Simulation summary

1. orthorhombic In4AlSbAs6 (space group C222): PET-OMAD-S (machine-learned potential) volume 28.1 Å³ per atom
2. trigonal sodium nickel oxide Na14Ni2O9 (space group P-3): PBE+U volume 14.3 Å³ per atom
3. tetragonal ordered PbS0.25Se0.75 (space group P4/mmm), uniaxial [001] strain of -3%: PET-OMat-S (machine-learned potential) volume 28.6 Å³ per atom
4. hexagonal titanium cobalt silicide TiCoSi (space group P-62m): SevenNet-0 (machine-learned potential) volume 13.0 Å³ per atom
5. orthorhombic Mo-Mn-Ir compound MoMn5Ir2 (space group Amm2), ε_biax = -0.8% in the (010) plane: PBEsol volume 11.9 Å³ per atom
6. wurtzite MgTe (space group P63mc), ε_biax = -0.5% in the (0001) plane: PET-OMat-S (machine-learned potential) volume 34.3 Å³ per atom [experiment: unstrained MgTe (P63mc): volume 33.00 Å³/atom (diffraction)]
7. monoclinic ordered W0.5Mo0.5O2 (space group Cm), 4.5 GPa: PBE+D3(BJ) volume 10.8 Å³ per atom
8. hexagonal aluminum nitride AlN (space group P-6m2): rSCAN volume 8.8 Å³ per atom [experiment: AlN (P63mc): volume 10.43 Å³/atom (diffraction)]